First-principles data

Q: What does HSE06+D3(BJ) give for a nanosheet of Hf2SnS5Se [Cm, #8] (1L nanosheet)?
A: The calculated direct gap E_g,dir is 2.122 eV.

Q: What does HSE06 hybrid DFT give for In2GaAl2As5 [Imm2, #44]?
A: The calculated direct gap E_g,dir is 1.334 eV.

Task: estimate the HSE06 hybrid DFT result for LiScAuAl (110) [F-43m, #216] (thickness t = 4.5 Å) (remark: doubtful: the gap is so narrow that the bands may be crossed or inverted).
Answer: calculated direct gap E_g,dir 0.194 eV

Task: estimate the DFT-LDA result for Ca2NH (calcium nitride hydride) [Fd-3m, #227].
Answer: calculated direct gap E_g,dir 1.514 eV

Q: What does HSE06+D3 give for a nanosheet of Sb2Te3 (antimony telluride) [P-3m1, #164] (3L)?
A: The calculated direct gap E_g,dir is 0.747 eV.

Task: estimate the HISS+SOC result for CdHgAsBr [Pmma, #51].
Answer: calculated direct gap E_g,dir 2.224 eV

In experiments on GaP0.8As0.2 (alloy, F-43m), the smallest direct gap is 2.44 eV (polycrystal, 1e+17 carriers per cm³, 300 K, electroreflectance).
Task: estimate the HSE06 hybrid DFT result for Ga5P4As (100) [I-4m2, #119] (thickness t = 3.9 Å).
Answer: calculated direct gap E_g,dir 2.614 eV

Q: What does HSE06 hybrid DFT give for wurtzite-derived Mg2SbN3?
A: The calculated direct gap E_g,dir is 2.764 eV.

Q: What does r2SCAN+rVV10 give for anticotunnite lithium oxide (010) (thickness t = 6.2 Å)?
A: The calculated direct gap E_g,dir is 2.930 eV.

Task: estimate the r2SCAN+SOC result for FrAgS (100) [Cmcm, #63] (thickness t = 10.7 Å).
Answer: calculated direct gap E_g,dir 2.097 eV

Q: What does N12-SX give for MgH2OCl2 (100) [Pnma, #62] (thickness t = 13.2 Å)?
A: The calculated direct gap E_g,dir is 6.436 eV.

Q: What does HISS give for Li2CaBr4 (110) [C2/m, #12] (thickness t = 16.2 Å)?
A: The calculated direct gap E_g,dir is 6.157 eV.

Task: estimate the HISS+SOC result for a (11-20)-oriented film of MgZn2P2 (~8 Å thick, indexed on the ordered crystal's axes, outermost Zn replaced by Cd).
Answer: calculated direct gap E_g,dir 1.286 eV

Q: What does PBEsol+D3(BJ) give for Sb2SSeI2 [Pm, #6]?
A: The calculated direct gap E_g,dir is 1.188 eV.

As measured, bulk InP (zinc blende, F-43m) has a band gap of 1.34 eV (300 K).
Q: What does HSE12s give for a (100)-oriented surface of InP (indium phosphide) [P42/mnm, #136] (thickness t = 7.2 Å)?
A: The calculated direct gap E_g,dir is 1.944 eV.

Task: estimate the GLLB-SC result for a nanosheet of W2S3Se [P21/m, #11] (1L nanosheet).
Answer: calculated direct gap E_g,dir 2.431 eV

Q: What does HISS give for GaAl3P3As (11-20) [P3m1, #156] (thickness t = 9.7 Å)?
A: The calculated direct gap E_g,dir is 2.833 eV.

Q: What does HSE06 hybrid DFT give for the (100) surface of BaCaZnBi2 [Cmc21] (7.1 Å film)?
A: The calculated direct gap E_g,dir is 0.620 eV.

Measurements on Cd0.6Mg0.4Te (alloy, F-43m) find a band gap of 2.35 eV (film, 5 K).
Q: What does HSE06 hybrid DFT give for Mg2Cd3Te5 [I-4m2, #119]?
A: The calculated direct gap E_g,dir is 2.142 eV.

Task: estimate the r2SCAN meta-GGA result for MgCd4S2Te3 [R3m, #160].
Answer: calculated direct gap E_g,dir 0.555 eV

Task: estimate the HSE06+D3(BJ) result for a nanosheet of LaI3 (lanthanum iodide) [Cmcm, #63] (1L nanosheet).
Answer: calculated direct gap E_g,dir 3.063 eV

Q: What does HSE06 hybrid DFT give for Pb2Sn2S3Se [R-3m, #166]?
A: The calculated direct gap E_g,dir is 0.230 eV.

Task: estimate the BEEF-vdW result for a sheet of Sn5S2Se8 [C2/m] (1 layer).
Answer: calculated direct gap E_g,dir 0.976 eV

Q: What does optB88-vdW give for a sheet of InSe3 [P1] (2 layers)?
A: The calculated direct gap E_g,dir is 0.712 eV.

Q: What does HSE06 hybrid DFT give for Ag2SnTe3 (010) [Fdd2, #43] (thickness t = 13.5 Å)?
A: The calculated direct gap E_g,dir is 0.985 eV.

Q: What does HSE12 give for the (101) surface of TlAlPo2 [I4/mcm] (10.7 Å film)?
A: The calculated direct gap E_g,dir is 1.383 eV.

Task: estimate the HSEsol result for CsAuH3 (100) [I4/mmm, #139] (thickness t = 12.5 Å).
Answer: calculated direct gap E_g,dir 4.015 eV

Q: What does HSE06 hybrid DFT give for TlNbOF4 [C2, #5]?
A: The calculated direct gap E_g,dir is 5.339 eV.

Task: estimate the HISS result for a sheet of Ta2W2S7Se [Cm] (2 layers).
Answer: calculated direct gap E_g,dir 0.584 eV

Task: estimate the HSE06 hybrid DFT result for the (0001) surface of Pt2AgTe3 [P-3m1] (5.2 Å film).
Answer: calculated direct gap E_g,dir 1.398 eV

Task: estimate the r2SCAN meta-GGA result for the (11-20) surface of Cd4HgSTe4 [R3m] (9.0 Å film).
Answer: calculated direct gap E_g,dir 1.554 eV

Q: What does r2SCAN+rVV10 give for a nanosheet of ScSb5Se6Te3 [Cm, #8] (1L nanosheet)?
A: The calculated direct gap E_g,dir is 1.177 eV.